First-principles data

We ran PET-OMat-S (machine-learned potential) on Ta$_3$Hf$_3$GeSi$_2$ in P$\bar{6}$2m and found that its lowest optical phonon at the zone centre (negative if imaginary) is 59.86 cm⁻¹.
In the lab, unstrained La3InN (Pm-3m) shows a volume of 26.96 Å³/atom (diffraction). When inverse perovskite La$_3$InN ((001) biaxial strain, ε = +3%) is calculated with SCAN, the volume is 28.0 Å³/atom.
When Au3AgSn3 in Cm (on the lattice of Ni3AgSn3) is calculated with AM05, the calculated band gap is 0.00 eV.
When AlNi$_5$ in Cmmm is calculated with optPBE-vdW (remark: doubtful: it includes the strain energy of another functional's geometry), the energy of formation is -0.26 eV/atom.
We ran GGA-PBEsol on Zn$_2$LaAuTe$_4$ in P2/m and found that its volume is 26.2 Å³/atom.
When LiZn2ScO4 in I-42m is calculated with HSE, the calculated band gap is 4.29 eV.
We ran PET-OMAD-S (machine-learned potential) on CdPb$_4$S$_3$Se$_2$ in I4/mmm and found that its energy of formation is -0.51 eV/atom.
When YFe$_2$Ge$_2$ in I4/mmm is calculated with vdW-DF-cx (remark: doubtful: it relaxed to a cell whose proportions differ from the given one's by over 8%), the net moment is 0.19 μB/atom.
We ran GGA-PBEsol on Hf$_2$Ni$_3$CuGa$_2$ in P3m1 (uniaxial strain ε = +1.5% along [0001]) and found that its density of states within about 0.2 eV of the Fermi level is 0.459 states/eV per atom, its energy relative to the unstrained cell is 2.258 meV/atom and its uniaxial stress, positive in tension is 3.399 GPa.
When L12 Pt$_3$Ag in Pm$\bar{3}$m (uniaxial [111] strain of +2.25%, laterally clamped) is calculated with DFT-LDA, the density of states within about 0.2 eV of the Fermi level is 0.976 states/eV per atom and the mean Fermi velocity is 4.025 10⁵ m/s.
When alpha-Ti is calculated with optB88-vdW, the density of states within about 0.2 eV of the Fermi level is 1.172 states/eV per atom and the mean Fermi velocity is 2.450 10⁵ m/s.
We ran HSE on Tl₂RuCl₂Br₄ in C2/m, No. 12 (ε_biax = -0.75% in the (010) plane) and found that its largest spin moment on one atom is 1.620 μB.
We ran mBEEF on LaLuTa$_2$N$_4$O$_2$ in Fmm2 and found that its calculated smallest direct gap is 1.668 eV.
We ran MACE-MPA-0 (machine-learned potential) on Pb3Mg2Se5 in R-3m (remark: without LO-TO splitting) and found that its top optical phonon is 271 cm-1.
As measured, SrRuO3 (orthorhombic perovskite, Pnma) has a bulk modulus of 192 GPa (powder, 300 K, high-pressure XRD equation of state). We ran MACE-MPA-0 (machine-learned potential) on SrRuO$_3$ in P2$_1$/m and found that its bulk modulus is 119 GPa.
When SrMg$_2$Hg$_2$ in I4/mmm is calculated with r²SCAN, the density of states within about 0.2 eV of the Fermi level is 0.522 states/eV per atom.